Compound & Symmetry & Case & Theory & Work function [eV] & measured \\
\hline
(112)-oriented TaPd$_{6}$Cd surface & P4/mmm & - & DFT (r2SCAN) & 4.79 & - \\
(103)-oriented Tb$_{2}$PdAg surface & P4/mmm & - & DFT (r2SCAN) & 3.27 & - \\
(110)-oriented D03 TaW$_{3}$ surface & - & - & DFT (r2SCAN) & 4.78 & - \\
(112)-oriented Pt$_{5}$PbSi surface & P4/mmm & - & DFT (r2SCAN) & 5.02 & - \\
(110)-oriented Ca$_{2}$Pd$_{6}$Sb surface & Fm$\bar{3}$m & - & DFT (r2SCAN) & 4.08 & - \\
(11$\bar{2}$3)-oriented Hf$_{2}$AuAl$_{3}$ surface & R$\bar{3}$m & - & DFT (r2SCAN) & 4.17 & - \\
(210)-oriented ScNbP surface & Pnma & - & DFT (r2SCAN) & 3.76 & - \\
(111)-oriented Zr$_{4}$BN$_{3}$ surface & Cmcm & - & r2SCAN+rVV10 & 2.76 & - \\
(01$\bar{1}$5)-oriented rhombohedral elemental mercury surface & - & - & r2SCAN+rVV10 & 4.29 & Hg (solid, R-3m): work function = 4.49 eV \\
MnP-type IrSi & Pnma & (010) surface & DFT (r2SCAN) & 4.94 & IrSi (Pnma): work function = 5.08 eV (photoemission in UHV) \\
HfPtZn2 & Cmcm & (110) surface & DFT (r2SCAN) & 3.76 & - \\
TiPd2Al3 & P4/mmm & (103) surface & DFT (r2SCAN) & 4.75 & - \\
(100)-oriented BaPtAuSn$_{2}$ surface & P4/nmm & - & DFT (r2SCAN) & 3.74 & - \\
Ca7Sn3O2 & Cmmm & (010) surface & DFT (r2SCAN) & 3.51 & - \\
(001)-oriented Hf$_{2}$NbAl surface & Cmcm & - & DFT (r2SCAN) & 4.31 & - \\
(012)-oriented MnFeAl$_{2}$ surface & Pmmm & - & DFT (r2SCAN) & 4.46 & - \\
(110)-oriented LiPdGa$_{2}$ surface & Fm$\bar{3}$m & - & DFT (r2SCAN) & 3.68 & - \\
(210)-oriented SrIrP surface & P2$_{1}$3 & - & DFT (r2SCAN) & 3.29 & - \\
(010)-oriented Ca$_{6}$PtAg$_{5}$ surface & Cmmm & - & DFT (r2SCAN) & 2.94 & - \\
La5Ge4 & Pnma & (031) surface & r2SCAN+rVV10 & 3.01 & - \\
(103)-oriented alpha-tungsten disilicide surface & - & - & r2SCAN+rVV10 & 4.61 & WSi2 (I4/mmm): work function = 4.62 eV \\
(110)-oriented Mg$_{4}$AuHg$_{3}$ surface & P4/mmm & - & DFT (r2SCAN) & 4.02 & - \\
(010)-oriented Y$_{3}$C surface & Immm & - & r2SCAN+D4 & 2.69 & - \\
Pd2ZrSn & Fm-3m & (111) surface & DFT (r2SCAN) & 4.70 & - \\